UTi2O6 (C2/m): theory against experiment

Formation energy. In the lab it is -2978 kJ/mol, or -3.429 eV per atom (formation enthalpy, for the composition U₀.₉₇Ti₂.₀₃O₆, at 298 K, by oxide melt solution calorimetry). Calculations give -3.459 eV/atom with r2SCAN, -3.195 eV/atom with PBEsol, -3.441 eV/atom with r2SCAN+U, -3.282 eV/atom with MACE-MPA-0 (machine-learned potential), -3.106 eV/atom with PBE, -3.122 eV/atom with SevenNet-l3i5 (machine-learned potential) and -3.487 eV/atom with r2SCAN+rVV10.

Volume. Measurements give 12.45 Å³/atom (diffraction). Calculations give 12.58 Å³/atom with SevenNet-l3i5 (machine-learned potential), 12.61 Å³/atom with PBE, 12.58 Å³/atom with r2SCAN+U, 12.12 Å³/atom with PBEsol, 12.76 Å³/atom with MACE-MPA-0 (machine-learned potential), 12.39 Å³/atom with r2SCAN+rVV10 and 12.5 Å³/atom with r2SCAN.

Density. In the lab it is 6.35 g/cm³ (brannerite, single crystal) and 6.36 g/cm³ (brannerite, single crystal, X-ray density). Calculations give 6.28 g/cm³ with PBE, 6.3 g/cm³ with r2SCAN+U, 6.34 g/cm³ with r2SCAN, 6.4 g/cm³ with r2SCAN+rVV10 and 6.543 g/cm³ with PBEsol.